Calculated properties

Within HSE06, PtSb2(PO4)2(P2O7)2 [R-3, rhombohedral] is found to have a theoretical least direct gap of 2.63 eV and a theoretical band gap with spin-orbit coupling of 2.61 eV.
Within HSE06, ordered CuGaGe0.5Si0.5S4 [C2, monoclinic] is found to have a theoretical least direct gap of 2.97 eV, a theoretical band gap with spin-orbit coupling of 2.96 eV, a density of 3.67 g/cm³ and an energy above competing phases of 26 meV/atom.
Within HSE06, CuGaHfS4 [P4_122, tetragonal] is found to have a theoretical least direct gap of 1.39 eV and a theoretical band gap with spin-orbit coupling of 1.37 eV.
Experimentally, WS2 (P63/mmc) has a smallest direct gap of 1.97 eV (spectroscopic ellipsometry). tungstenite (WS2) [P6_3/mmc, hexagonal] was studied in HSE06, where its theoretical least direct gap equals 2.29 eV.